First-principles data

alpha-LiAlO2 [R-3m, no. 166], (0001) biaxial strain, ε = +1.5%
functional: PBE
average electron effective mass: 0.50 m_0

rhombohedral BiAlO3, sheared by +1.8% between the [0001] and [1-100] axes
functional: PBE
remark: doubtful
average electron effective mass: 0.41 m_0

La3AlO6 [Pm, no. 6]
functional: r2SCAN
remark: doubtful
average electron effective mass: 0.99 m_0

2H-SiC [P63mc], -1.2% biaxial strain in the (10-10) plane
functional: GFN1-xTB (tight binding)
average electron effective mass: 0.54 m_0
experiment: unstrained SiC (alpha, wurtzite, P63mc): electron mass = 0.6 m_e (300 K)

AlB3N2As2 [Pmm2], at 6 GPa
functional: rev-vdW-DF2
remark: doubtful: the gap is so narrow that the bands may be inverted
average electron effective mass: 0.41 m_0

Sc2O3 [R-3c, no. 167]
functional: PBEsol
average electron effective mass: 1.59 m_0

HfZr3O8 [I4/mmm, no. 139]
functional: PBE
average electron effective mass: 0.87 m_0

YSc2Ga2N5 [Imm2, no. 44], -0.8% [001] uniaxial strain
functional: r²SCAN+D3(BJ)
average electron effective mass: 0.36 m_0

Mg2Cd2HgTe5 [P3m1]
functional: PBE
average electron effective mass: 0.06 m_0

Al2B3N3P2 [Cm, no. 8], P = 15 GPa
functional: PBE
remark: doubtful
average electron effective mass: 0.50 m_0

PbAl2HfO6 [P4/mmm, no. 123]
functional: rev-vdW-DF2
average electron effective mass: 0.52 m_0

B1 GaN, +0.8% [111] uniaxial strain
functional: r2SCAN
average electron effective mass: 0.24 m_0
experiment: unstrained GaN (P63mc): electron mass = 0.22 m_e (300 K, experimental literature value)

SnGe2Si2 [Cm]
functional: GLLB-SC
remark: doubtful
average electron effective mass: 0.15 m_0

matlockite-type BaFCl, P = 4.5 GPa
functional: r²SCAN+D4
average electron effective mass: 0.52 m_0

SrSnTi2O6 [P4mm, no. 99]
functional: PBE+U
remark: doubtful
average electron effective mass: 0.75 m_0

AlB5N6 [Amm2, no. 38]
functional: GFN1-xTB (tight binding)
remark: doubtful: it relaxed to a cell whose proportions differ from the given one's by over 8%
average electron effective mass: 1.12 m_0

InSc3O6 [Pm, no. 6], P = 8 GPa
functional: r2SCAN
average electron effective mass: 0.54 m_0

Al3PAs2 [P3m1, no. 156]
functional: LDA
average electron effective mass: 0.34 m_0

tetragonal CaTiO3
functional: PBE
remark: doubtful
average electron effective mass: 0.78 m_0

GaP, +1% [110] uniaxial strain
functional: PBEsol
average electron effective mass: 0.31 m_0
experiment: unstrained GaP (F-43m): electron mass = 0.35 m_e (298 K)

BaCaZr2O6 [Amm2, no. 38]
functional: TPSS
average electron effective mass: 0.74 m_0

SnSi5 [P3m1, no. 156]
functional: rSCAN
remark: doubtful: the gap is so narrow that the bands may be inverted
average electron effective mass: 0.28 m_0

SrTiO3 [P63/mmc, no. 194], (0001) biaxial strain, ε = +3.6%
functional: PBE
average electron effective mass: 0.63 m_0
experiment: SrTiO3 (Pm-3m): electron mass = 1.8 mₑ (roughly, a density-of-states mass, at light doping, below 9 K, from the electronic specific heat, on Nb-doped single crystals)

PbTi2SnO6 [P4/mmm, no. 123]
functional: PBEsol
remark: doubtful
average electron effective mass: 0.65 m_0